SrCuBi (P63/mmc): calculated and measured properties

### Lattice constant c
| source | value | notes |
|---|---|---|
| measured | 8.84 Å | single crystal, single-crystal X-ray photographs |
| r²SCAN | 8.947 Å | calculated |

### Lattice constant a
| source | value | notes |
|---|---|---|
| measured | 4.62 Å | single crystal, single-crystal X-ray photographs |
| r²SCAN | 4.631 Å | calculated |